tetragonal HfVNiSi2 (space group I-4m2) by MACE-MPA-0 (machine-learned potential) → average volume per atom 14.6 A^3/atom
cubic Ru (space group Fm-3m) by DFT-PBEsol → average volume per atom 13.4 A^3/atom [measured: Ru (P63/mmc): volume 13.55 Å³/atom (diffraction)]
monoclinic Zr4PtPd3Si3Ge (space group Pm) by DFT-PBE → average volume per atom 16.8 A^3/atom
orthorhombic Al2B2PN3 (space group Fmm2) by DFT-PBEsol → average volume per atom 9.8 A^3/atom
trigonal ordered Cd0.5Hg0.5Te (space group P3m1) by PET-MAD-S 1.6 (machine-learned potential) → average volume per atom 35.4 A^3/atom
cubic ordered Na0.75Li0.25H (space group Pm-3m) by DFT-r2SCAN → average volume per atom 12.5 A^3/atom
orthorhombic Cd3ZnS2Se2 (space group Pmm2) by DFT-PBEsol → average volume per atom 24.9 A^3/atom
monoclinic SnGeS3 (space group P2_1/c) by rev-vdW-DF2 → average volume per atom 24.4 A^3/atom [measured: volume 24.47 Å³/atom (diffraction)]
ZrPtSi (space group Pnma) by PET-OMAD-S (machine-learned potential) → average volume per atom 16.0 A^3/atom [measured: volume 16.17 Å³/atom (295 K, diffraction)]
orthorhombic NbW2Mo (space group Cmm2) by DFT-PBEsol → average volume per atom 16.0 A^3/atom
monoclinic In6C3TeS2 (space group Cm) by DFT-PBE → average volume per atom 22.9 A^3/atom
rhombohedral PbBrI (space group R3m) by rev-vdW-DF2 → average volume per atom 39.3 A^3/atom
monoclinic Y2Cl3 (space group C2/m) by PET-MAD-S 1.6 (machine-learned potential) → average volume per atom 26.6 A^3/atom
antiperovskite Fe3ZnC by MACE-MPA-0 (machine-learned potential) → average volume per atom 10.8 A^3/atom
triclinic W6Ta (space group P-1) by PET-OMat-S (machine-learned potential) → average volume per atom 16.4 A^3/atom
TiGeO4 (space group Cmmm) by rigid-ion Morse (force field) → average volume per atom 9.9 A^3/atom
B1 LaP by PET-OMat-S (machine-learned potential) → average volume per atom 27.7 A^3/atom [measured: volume 27.34 Å³/atom (diffraction)]
La2CuSi (space group P4/mmm) by MACE-MPA-0 (machine-learned potential) → average volume per atom 24.9 A^3/atom
rhombohedral HfNiSi4 (space group R-3m) by PET-OMAD-S (machine-learned potential) → average volume per atom 15.3 A^3/atom
IrO2 (space group P42/mnm) by MACE-MPA-0 (machine-learned potential) → average volume per atom 11.1 A^3/atom [measured: volume 10.68 Å³/atom (diffraction)]
monoclinic NbW2Si6 (space group C2/m) by DFT-PBE → average volume per atom 14.0 A^3/atom
In2Ga4As3P3 (space group Cm) by DFT-r2SCAN → average volume per atom 23.2 A^3/atom
trigonal Mg2Pb (space group P-3m1) by EAM (force field) → average volume per atom 25.3 A^3/atom [measured: Mg2Pb (Fm-3m): volume 26.62 Å³/atom (diffraction)]
W2MoS9 (space group Cmmm) by DFT-PBE → average volume per atom 28.0 A^3/atom